First-principles data

At the r2SCAN meta-GGA level, RbTiO2(OH) in Ama2 shows a volumetric mass density of 3.26 g/cm^3, an energy relative to the most stable decomposition products of 36 meV atom⁻¹ and an E_coh per atom of 5.13 eV atom⁻¹.
At the r2SCAN+U level, DyCrO3 in Pnma shows an electron effective mass for density of states calculations of 3.88 m_0, a closest approach in energy of the next band to the lowest conduction band in the vicinity of the CBM of 0.00 eV, a smallest principal value of the conduction-band effective mass tensor of 1.20 m_0, a heaviest principal electron mass of 1.65 m_0, a CB to CB+1 separation ΔE at the CBM k-point of 0.03 eV and a hole density-of-states effective mass of 7.65 m_0.
According to r2SCAN meta-GGA, wurtzite ZnTe in P6_3mc has an ε∞ (r2SCAN) of 7.64. As measured, ZnTe (sphalerite, F-43m) has an electronic permittivity of 7.28.
At the the Bethe-Salpeter equation for an X-ray absorption spectrum (on r2SCAN's bands) level, (HF)3(NF3) in P1 shows a N K-edge XANES first-peak cross section (BSE) of 24.202 Mb.
At the HSE06 hybrid DFT level, CsHgCl3 in P4/mmm shows a calculated min. direct gap of 3.86 eV.
According to r2SCAN meta-GGA, ScHf3Ti2C in R3m has a magnetization M of 0.00 μB per atom.
At the r2SCAN meta-GGA level, BaSn in Cmcm shows an electron-phonon resistivity at 300 K of 67.5 μΩ cm.
At the HSE06 hybrid DFT level, Pd2TiTe2 in I-42d shows a calculated bandgap energy of 0.57 eV.
According to r2SCAN+rVV10, Cs2CdTe2 in Pbam has a volume of 47.6 Å3/atom.
According to HSE06 hybrid DFT, TlAu3S2 in P-3m1 has a calculated bandgap energy of 1.19 eV.
At the r2SCAN meta-GGA level, VReO6 in P1 shows a frequency of the most intense Raman mode above 50 cm⁻¹ of 172 cm-1, a Raman efficiency of the most intense line above 50 cm⁻¹ of 27030.5 10⁻⁹ per cm and steradian, a Raman efficiency summed over all non-longitudinal modes above 50 cm⁻¹ of 80763.0 10⁻⁹ per cm and steradian, an area fraction of the most intense Raman band among all bands above 50 cm⁻¹ (excluding longitudinal modes) of 33 % and a highest zone-centre vibrational wavenumber excluding the longitudinal-optical (LO) shift of 1012 cm-1.
At the r2SCAN meta-GGA level, CaAuIn2 in Cmcm shows a phonon-limited resistivity at 300 K along the most conductive direction (r2SCAN) of 13.36 μΩ cm, a r2SCAN electrical resistivity anisotropy ratio (max/min) of 1.39, a r2SCAN electron-phonon resistivity at 77 K in the Ziman approximation of 3.08 μΩ cm, a phonon-limited temperature coefficient of resistivity α (r2SCAN, 300 K) of 0.346 % per K, a r2SCAN Drude scattering time τ at 300 K of 15.4 fs and a ħω_p (r²SCAN) of 4.58 eV.
At the r2SCAN+rVV10 level, Li7NBr4 in Immm shows a volumetric mass density of 2.89 g/cm^3, an energy relative to the most stable decomposition products of 25 meV atom⁻¹ and an E_coh per atom of 3.14 eV atom⁻¹.
According to r2SCAN meta-GGA, ReGe2 in I4/mmm has a volumetric mass density of 12.37 g/cm^3, an energy relative to the most stable decomposition products of 285 meV atom⁻¹, an E_coh per atom of 4.82 eV atom⁻¹ and a N(EF) of 0.48 per eV per atom.
At the r2SCAN with independent particles and HSE06's gap, at long wavelengths level, TlAsF6 in R-3 (gap: HSE06, wavelength: 589, thickness: 500) shows an index of refraction n(λ → ∞) at the independent-particle level of 1.58 and a Δn(ω→0) in the IPA of 0.009.
At the Boltzmann equation in r2SCAN+D4 level, La2GeI2 in P-3m1 (temperature: 300) shows a κl,avg (300 K, phonon BTE, r2SCAN) of 3.37 W/m-K.
According to r2SCAN meta-GGA, NaLiS in P6_3/mmc has a magnetization M of 0.00 μB per atom.
At the DFT (PBE) level, awaruite (FeNi3) shows a volume of 11.1 Å3/atom. In the lab, FeNi3 (Pm-3m) shows a volume of 11.14 Å³/atom (diffraction).
At the r2SCAN+rVV10 level, Th3N4 in R-3m shows a volumetric mass density of 10.60 g/cm^3, an energy relative to the most stable decomposition products of -227 meV atom⁻¹ and an E_coh per atom of 7.36 eV atom⁻¹. Experiment gives it a density of 10.54 g/cm³ (Al4C3 type, 298 K, X-ray density, X-ray powder diffraction).
According to r2SCAN, of the electrons alone, at long wavelengths, K4PtTe2 in R-3m has a double refraction of 0.368 and an index of refraction (n) of 2.007.
According to r2SCAN+rVV10, La3SnB in Pm-3m has a magnetization M of 0.00 μB per atom.
According to r2SCAN+rVV10, for the best-conducting or the mean polarisation, Ti2O3 in Immm has a lowest plasmon energy for the most conductive or the average polarisation of 2.75 eV.
According to r2SCAN meta-GGA, Cs6Hf3AsF15 in P31m has a magnetization M of 0.00 μB per atom.
According to r2SCAN meta-GGA, Ba5O4Te in Immm has a volume of 25.7 Å3/atom.
According to r2SCAN+rVV10, CsBrCl4 in C2/m has a magnetization M of 0.00 μB per atom.
At the r2SCAN meta-GGA level, MgHfH4 in R-3m shows a net transport spin polarization along the majority-spin direction of 0.0 %.
At the r2SCAN meta-GGA level, Cs3BO3 in Pbam shows a volume of 22.8 Å3/atom.
According to r2SCAN meta-GGA, RbGaO2 in Cmce has a ΔHf of -1.99 eV atom⁻¹.
At the HSE06 hybrid DFT level, cubic spinel CuIn5S8 shows a calculated bandgap energy of 1.08 eV. In experiments on CuIn5S8 (alloy, Fd-3m), the band gap is 1.3 eV (optical absorption).
According to r2SCAN, from the optical spectrum, IrAlSi in F-43m has a plasma frequency of the Drude term of 7.52 eV.
At the r2SCAN meta-GGA level, P2O5 in Fdd2 shows a volume of 12.7 Å3/atom. Measurements on P2O5 (Fdd2) find a volume of 12.45 Å³/atom (diffraction).
At the PBEsol, quasi-harmonic to first order level, BeB2C2 in Pmmn shows an average linear thermal expansion coefficient at 300 K (PBEsol) of 3.3 10⁻⁶/K, a PBEsol mean coefficient of linear thermal expansion (CLTE) between 300 and 1000 K of 5.7 10⁻⁶/K, a PBEsol Grüneisen parameter γ at 300 K of 0.68 and a (∂P/∂T)_V at 300 K from PBEsol of 1.64 MPa/K.